DFT results

| Crystal | Symmetry | Case | lab value | Theory | Remark | Result |
|---|---|---|---|---|---|---|
| Tl₂SrHfS₄ | C2/c, monoclinic | - | - | r2SCAN+rVV10 | - | magnetic moment per atom 0.00 μ_B/atom |
| K₃RhGe | P2₁/m, monoclinic | - | - | r2SCAN | - | atomic volume 46.0 Å³ per atom |
| rock-salt ScS | Fm-3m | - | volume 17.23 Å³/atom (diffraction) | r2SCAN | - | atomic volume 17.7 Å³ per atom |
| LiAsTe₂ | R3̄m, rhombohedral | - | - | r2SCAN+rVV10 | without LO-TO splitting | ω_max(Γ) 244 cm-1 |
| CaCd₂I₄Br₂ | Pmmn, orthorhombic | - | - | r2SCAN+rVV10 | - | crystallographic density Dx 4.89 g/cc; E_coh per atom 2.72 eV per atom |
| LiSc₃C₄ | Immm, orthorhombic | - | - | r2SCAN | - | atomic volume 11.7 Å³ per atom |
| Rh2S3 | P21/m | temperature: 300 | - | Boltzmann equation in PET-MAD, on a structure that the potential relaxed and DFT didn't | - | proportion of lattice thermal conductivity due to interband phonon tunnelling at 300 K (Boltzmann transport, machine-learned interatomic potential) 2 %; proportion of heat-carrying phonon scattering due to 4-phonon interactions at 300 K (Peierls-Boltzmann equation, machine-learning force field) 5 %; phonon MFP at 50% of cumulative κL at 300 K from the Boltzmann transport equation with an MLIP 21.2 nm |
| NaAlI₄ | I4̄, tetragonal | - | - | G0W0 with spin-orbit coupling | - | calculated E_gap 5.90 eV |